DFT results

Within DFT-r2SCAN, Ta₂Nb₃HfC₆ in P3m1, trigonal is found to have a cell volume per atom of 11.4 A^3/atom.

Within DFT-r2SCAN, Ca₂Cu₂PAs in P-6m2, hexagonal (under uniaxial strain of -0.8% in the [1-100] direction) is found to have a calculated electronic band gap of 0.00 eV.

Within DFT-PBEsol, Y₂CrN in R-3m, rhombohedral (biaxially strained by +3% in the (0001) plane) is found to have a cell volume per atom of 19.4 A^3/atom.

Within MACE-MPA-0 (machine-learned potential), CaTaO₃ in P4/mbm, tetragonal is found to have a GH of 60.32 GPa, a Hill-averaged Young's modulus of 163.4 GPa, an elastic modulus C11 of 235.4 GPa, an elastic modulus C12 of 178.5 GPa, an elastic modulus C13 of 117.2 GPa and an elastic modulus C33 of 409.6 GPa.

In experiments on unstrained ZnGeN2 (Pna21), the band gap is 3.42 eV (powder). ZnGeN2 in I-42d (+1% biaxial strain in the (001) plane) was studied in DFT-HSE06, where its calculated electronic band gap equals 2.92 eV.

ZrPd₂Mg in Fm-3m, cubic was studied in DFT-r2SCAN (remark: doubtful), where its average electron speed at the Fermi level equals 5.910 10⁵ m/s.

CaAuNiGe₂ in I-4m2, tetragonal was studied in optB88-vdW, where its D(E) averaged from about 0.2 eV below to about 0.2 eV above EF equals 0.549 states/eV per atom.

L12 VPd₃ (biaxially strained by +1.6% in the (111) plane) was studied in SCAN+rVV10 (remark: not the ground state), where its D(E) averaged from about 0.2 eV below to about 0.2 eV above EF equals 1.157 states/eV per atom, its average electron speed at the Fermi level equals 2.342 10⁵ m/s, its near-EF spin polarization equals 79.79 %, its maximum site-projected spin moment equals 1.619 Bohr magnetons and its average of the two in-plane principal stresses (tension taken as positive) equals 5.495 GPa.